Calculated properties

According to PBE0@PBE, rhombohedral ordered Mg0.5Zn0.5O in R-3m (-2.4% (0001) biaxial strain, out-of-plane dimension fixed) has a computed min. direct gap of 5.607 eV. In experiments on Mg0.5Zn0.5O (alloy, P63mc), the band gap is 4.5 eV (film).